First-principles data

LuNiC2 [P4/nmm]
functional: r2SCAN meta-GGA
cell volume per atom: 10.9 Å^3/atom

CrSO4 [C2/c]
functional: DFT (PBE)
cell volume per atom: 13.4 Å^3/atom

Nb7O8 [Cmmm]
functional: r2SCAN meta-GGA
cell volume per atom: 12.4 Å^3/atom

cotunnite-type SnCl2 [Pnma]
functional: r2SCAN+rVV10
cell volume per atom: 26.2 Å^3/atom
experiment: volume 26.49 Å³/atom (diffraction)

ThC7 [C2/m]
functional: r2SCAN meta-GGA
cell volume per atom: 10.9 Å^3/atom

V2BO4 [Imm2]
functional: DFT (PBE)
cell volume per atom: 8.3 Å^3/atom

CaRh5As3 [Cmcm]
functional: r2SCAN+rVV10
cell volume per atom: 16.9 Å^3/atom

BaYCo2O5 [P4mm]
functional: r2SCAN+U
cell volume per atom: 12.7 Å^3/atom
experiment: BaYCo2O5 (P4/mmm): volume 12.61 Å³/atom (diffraction)

Ir2HfSi [Fm-3m], no spin
functional: r2SCAN meta-GGA
cell volume per atom: 15.4 Å^3/atom

FeRe3O12 [Fd-3]
functional: r2SCAN+U
cell volume per atom: 23.4 Å^3/atom

BaTe3 [P-421m]
functional: r2SCAN+rVV10
cell volume per atom: 35.0 Å^3/atom

MnB3 [C2/m], NM calculation
functional: r2SCAN meta-GGA
cell volume per atom: 7.4 Å^3/atom

RbKMn2F6 [Fm-3m]
functional: r2SCAN+U
cell volume per atom: 15.0 Å^3/atom

Ca2H2O [P-3m1]
functional: r2SCAN+rVV10
cell volume per atom: 12.9 Å^3/atom

Cu3SbI6 [P31m]
functional: r2SCAN+rVV10
cell volume per atom: 32.5 Å^3/atom

InTaS2 [P-6m2]
functional: DFT (PBE)
cell volume per atom: 21.5 Å^3/atom

Eu3Ga2F8 [I4/mmm]
functional: r2SCAN+rVV10
cell volume per atom: 15.8 Å^3/atom

Li3PrBi2 [P-3m1]
functional: r2SCAN meta-GGA
cell volume per atom: 24.0 Å^3/atom
experiment: volume 23.38 Å³/atom (200 K, diffraction)

AuCl [I41/amd]
functional: HSE06 hybrid DFT
cell volume per atom: 28.8 Å^3/atom

KCr2OF5 [P4/mmm]
functional: r2SCAN+U
cell volume per atom: 12.9 Å^3/atom

Sc2Mn3Rh [P63/mmc]
functional: r2SCAN meta-GGA
cell volume per atom: 16.5 Å^3/atom

LiFeO3 [R3c]
functional: r2SCAN+U
cell volume per atom: 8.8 Å^3/atom

chalcopyrite AgInS2 [I-42d]
functional: r2SCAN meta-GGA
cell volume per atom: 24.6 Å^3/atom
experiment: volume 24.16 Å³/atom (diffraction)

LuPt2Al2 [P4/nmm]
functional: r2SCAN meta-GGA
cell volume per atom: 17.7 Å^3/atom

BiCl3 [Pnma]
functional: r2SCAN+D4
cell volume per atom: 26.6 Å^3/atom
experiment: BiCl3 (Pna21): volume 27.58 Å³/atom (diffraction)

SrFeH8 [P42/nmc]
functional: DFT (PBE)
cell volume per atom: 8.3 Å^3/atom

K2HgMnF6 [Fm-3m]
functional: r2SCAN meta-GGA
cell volume per atom: 16.4 Å^3/atom

La5Sn3 [I4/mcm]
functional: DFT (PBE)
cell volume per atom: 33.1 Å^3/atom

Li2Ni2F9 [P1]
functional: r2SCAN+U
cell volume per atom: 10.2 Å^3/atom

chalcopyrite ZnSiP2
functional: r2SCAN meta-GGA
cell volume per atom: 18.9 Å^3/atom

PdAu2Cl4 [C2/m]
functional: r2SCAN+rVV10
cell volume per atom: 23.3 Å^3/atom

MgSO4 [I41/amd]
functional: r2SCAN meta-GGA
cell volume per atom: 10.2 Å^3/atom
experiment: MgSO4 (Pnma): volume 11.30 Å³/atom (4 K, diffraction)